Q: What does r2SCAN give for neutral antisite indium on the aluminum sublattice (InAl) (site 2 of 2) in ordered In0.4Al0.6P (space group I-4m2) (30-atom simulation cell)?
A: The mean radial shift ⟨Δr⟩ of the defect's first neighbours (negative if inward) is 0.141 Å and the largest displacement magnitude among host-lattice atoms is 0.141 Å.

Q: What does HSE06 give for a (110) film of YScCu (about 12 Å thick (on the ordered crystal's own axes), with Ag for the outermost Cu)?
A: The D(E) averaged from about 0.2 eV below to about 0.2 eV above EF is 0.977 states/eV per atom.

Q: What does PBEsol give for the neutral lithium interstitial (Li_{i}) in americium(III) chloride (space group P63/m) (24-atom supercell, referenced to the pure elements) (remark: doubtful)?
A: The defect formation enthalpy ΔHf is -2.9 eV.

Q: What does PBEsol give for a neutral iridium vacancy (VIr) (next to 3 Cu and 9 Ir) in CuIr3 (space group C2/m) (Ir-rich case, periodic cell with 36 atoms)?
A: The defect formation enthalpy ΔHf is 2.2 eV.

Task: estimate the LDA result for the (100) surface of LaAg5Zn7 (space group C2) (13.7 Å film).
Answer: WF 4.5 eV

Task: estimate the r2SCAN result for strontium incorporated on the lanthanum sublattice (SrLa) in CoLaSi3 (space group I4mm) (on 1 of 5 sublattice sites).
Answer: D(E) averaged from about 0.4 eV below to about 0.4 eV above EF 0.337 states/eV per atom

Task: estimate the PET-OMat-S (machine-learned potential) result for Fe8Al2Si (space group C2/m).
Answer: bulk modulus K 142 GPa

Q: What does r2SCAN give for Ir2ZrSc (space group P4/mmm)?
A: The D(E) averaged from about 0.4 eV below to about 0.4 eV above EF is 0.559 states/eV per atom.

Q: What does r2SCAN give for MnCu2SiS4 (space group I-42m)?
A: The maximum spin magnetic moment on a single atom is 4.334 Bohr magnetons.
In the lab, MnCu2SiS4 (Pmn21) shows an ordered moment of 4.1 μB (for Mn, give or take 0.1, at 2 K, by neutron diffraction, on a powder).

Task: estimate the PET-MAD-S 1.6+D3(BJ) (machine-learned potential) result for Y4Zn2Ge2AsN7 (space group Cm) (close pair).
Answer: energy of the pair relative to the two isolated defects 4.378 eV

Task: estimate the HSEsol result for Al2Ni6Y3 (space group Im-3m).
Answer: D(E) averaged from about 0.4 eV below to about 0.4 eV above EF 0.415 states/eV per atom

Task: estimate the r2SCAN result for NiRu2Y3(110) (space group P4/mmm) (9.5 Å thick layer).
Answer: mean nearest-neighbour (NN) spacing 2.807 Å, slab thickness d between the centres of the outermost atoms 7.280 Å and shortest interatomic contact 2.745 Å

Q: What does PBEsol+DMFT give for FeZr10Sb5 (space group C2)?
A: The maximum dynamically screened moment of a d shell in the paramagnetic state is 1.212 Bohr magnetons and the maximum equal-time d-shell moment is 2.137 Bohr magnetons.

Q: What does r2SCAN give for neutral antisite antimony on the indium sublattice (SbIn) (site 1 of 3) in ordered In0.375Ga0.5Al0.125Sb (space group Cm) (48-atom simulation cell) (remark: doubtful: the moment doesn't fit the electron count, so bands are partly filled on this k-mesh)?
A: The computed highest occupied to lowest unoccupied eigenvalue gap is 0.000 eV.

Task: estimate the HSE06 result for a neutral Cu vacancy in Ti6MoCu (space group I4/mmm) (32-atom cell, from the pure elements) (remark: doubtful: it includes the strain energy of another functional's geometry).
Answer: defect formation enthalpy ΔHf 1.7 eV

Task: estimate the PBEsol result for ordered Hf2.5Ti0.5CN2 (space group C2/m).
Answer: E_form -1.7 eV per atom

Q: What does PBEsol give for a (010) film of WPt3Ni (about 14 Å thick (on the ordered crystal's own axes), with Ir for the outermost Pt)?
A: The computed bandgap energy is 0.0 eV.

Q: What does r2SCAN give for Ti4HfN4(001) (space group I4/m) (4.2 Å thick layer) (remark: doubtful)?
A: The D(E) averaged from about 0.2 eV below to about 0.2 eV above EF is 0.456 states/eV per atom.

Task: estimate the LDA result for germanium incorporated on the tungsten sublattice (GeW) in tetragonal barium tungstate (x_Ge = 25%).
Answer: computed max. energy gap near EF 4.219 eV and computed highest occupied to lowest unoccupied eigenvalue gap 0.053 eV

Q: What does PBEsol give for iridium dioxide (space group P42/mnm)?
A: The D(E) averaged from about 0.4 eV below to about 0.4 eV above EF is 0.462 states/eV per atom.

Task: estimate the HLE17 result for tin incorporated on the vanadium sublattice (Sn_{V}) in VLiRb2S4 (space group Fddd) (on 1 of 4 sublattice sites).
Answer: computed max. energy gap near EF 1.621 eV and computed highest occupied to lowest unoccupied eigenvalue gap 0.000 eV

Task: estimate the LDA result for a neutral hafnium vacancy (VHf) in Rh3HfB (space group Pm-3m) (35-atom simulation cell).
Answer: maximum spin magnetic moment on a single atom 0.000 Bohr magnetons

Task: estimate the r²SCAN+rVV10 result for bromine incorporated on the sulfur sublattice (BrS) in CrSc3S6 (space group R-3) (x_Br = 16.7%).
Answer: total spin magnetic moment of the cell 4 Bohr magnetons and maximum spin magnetic moment on a single atom 3.474 Bohr magnetons

Task: estimate the r2SCAN result for Ga2CuLaMg(100) (space group I-4m2) (6.4 Å thick layer).
Answer: surface energy per unit area 1.2 J/m2